PBE0 predicts that TiFeCl6 (R3) has a magnetic moment of 0.50 μB per atom. DFT (PBEsol) predicts that CeRu2Si2 (I4/mmm) (-3% uniaxial strain along [100], other dimensions held) has a magnetic moment of 0.00 μB per atom. DFT (PBEsol) gives CrWN2 (R-3m) (on the lattice of CrNbN2) a magnetic moment of 0.55 μB per atom. Experiment gives Fe0.25Co0.25Ni0.25Pt0.25 (alloy, Fm-3m) at ambient pressure a saturation moment per atom of 1.464 μB (magnetization isotherm at 50 K). DFT (PBE) gives FeCoPtNi (Pmmm) (at 3 GPa) a magnetic moment of 1.37 μB per atom. In the lab, unstrained FeCr2S4 (spinel, Fd-3m) shows a saturation moment per atom of 0.227 μB. DFT (PBE) predicts that spinel FeCr2S4 (-1% biaxial strain in the (001) plane) (remark: not the ground state) has a magnetic moment of 1.38 μB per atom. DFT (PBEsol) predicts that a two-dimensional structure of CrPCl has a magnetic moment of 0.67 μB per atom. DFT (PBEsol) predicts that CoNi2Cu (P2/m) (-2.4% biaxial strain in the (010) plane) has a magnetic moment of 0.69 μB per atom. DFT (r2SCAN) predicts that Sb2RuAlO6 (C2/m) has a magnetic moment of 0.10 μB per atom. WC gives cubic SrVO3 a magnetic moment of 0.00 μB per atom. LDA+U gives AgCrSSe (R3m) (+1% uniaxial strain along [0001]) a magnetic moment of 0.75 μB per atom. DFT (PBE) predicts that NiCu (Pm-3m) has a magnetic moment of 0.05 μB per atom. DFT (r2SCAN) gives NbTiO4 (I-4m2) a magnetic moment of 0.13 μB per atom. DFT (PBE) predicts that CuAuO2 (R-3m) (at 6 GPa) has a magnetic moment of 0.28 μB per atom. vdW-DF-cx gives ScAu2FeO4 (C2/m) (+0.5% biaxial strain in the (001) plane) a magnetic moment of 0.00 μB per atom. PBE+U predicts that Li5Sn2Mn5O12 (C2) has a magnetic moment of 1.00 μB per atom. DFT (r2SCAN) predicts that a two-dimensional structure of CoNiBr4 (+2.25% biaxial strain in its plane) has a magnetic moment of 0.83 μB per atom.